## PtNiAl3(11-20) surface (P3m1, No. 156), 8.3-Å-thick slab
r2SCAN+rVV10 results
theoretical band gap: 0.00 eV

## chalcopyrite cadmium germanium diphosphide(110) surface (I-42d, No. 122), 6.1-Å-thick slab
GLLB-SC results
theoretical band gap: 1.58 eV
experiment: bulk CdGeP2 (chalcopyrite, I-42d): band gap 1.8 eV (298 K)

## HfZr2Se6 (R-3, No. 148), 2D sheet, 2L
GLLB-SC results
theoretical band gap: 0.99 eV

## ordered In0.5Ga0.5AlO3 (R3, No. 146)
LDA (VWN) results
theoretical band gap: 3.14 eV

## Si3Ge (P-4m2)
HSE03 results
theoretical band gap: 0.76 eV

## potassium iodide(110) surface (Pm-3m, No. 221), 6.1-Å-thick slab
PBE+D4 results
theoretical band gap: 3.12 eV
experiment: bulk KI (rocksalt, Fm-3m): band gap 6.0 eV

## yttrium orthoniobate (P2/c, No. 13)
r2SCAN meta-GGA results
theoretical band gap: 3.82 eV
experiment: YNbO4 (monoclinic fergusonite, C2/c): band gap 4.55 eV (powder, UV-vis diffuse reflectance)

## ordered Mo0.25W0.75Se1.5Te0.5, 2D sheet
HSE06@PBE results
theoretical band gap: 1.79 eV

## NiAsP(010) surface (Pca21, No. 29), 11.1-Å-thick slab
DFT-LDA results
theoretical band gap: 0.00 eV

## LiAg2In2 (R-3m)
DFT (PBE) results
theoretical band gap: 0.00 eV

## tungstenite (tungsten(IV) sulfide) (P63/mmc, No. 194), 2D sheet, 1 ML
DFT-LDA results
theoretical band gap: 1.87 eV
experiment: WS2 (monolayer, P63/mmc): optical gap 1.97 eV (monolayer, photoluminescence)

## ordered LiTa0.5Nb0.5O3 (R3, No. 146)
HSE06@PBE results
theoretical band gap: 5.47 eV